DFT results

Compound; Symmetry; Case; Method; Remark; Result; observed
Ga4Mn; Im-3m; under an applied pressure of 8 GPa; rMS-RPBEl; -; "density of states within about 0.4 eV of the Fermi level 0.265 states/eV per atom; largest spin moment on one atom 1.293 μB"; Ga4Mn (cubic PtHg4 type, Im-3m) at ambient pressure: ordered moment 0.8 μB (for Mn, 1.5 K, neutron powder diffraction)
ruthenium dioxide; P42/mnm; -2.25% (001) biaxial strain, out-of-plane dimension fixed; GFN1-xTB (tight binding); without LO-TO splitting; highest zone-center phonon frequency 605 cm⁻¹; unstrained RuO2 (rutile, P42/mnm): highest zone-centre phonon 715 cm⁻¹ (B2g, highest of Raman-active modes only, Raman scattering)
TaSi3CGe3; Pmm2; -; SCAN; -; volume 19 Å³ per atom; -
Sn3Tl3Sr2BaH3; R3; -; rSCAN; doubtful: it includes the strain energy of another functional's geometry; formation energy -0.4 eV per atom; -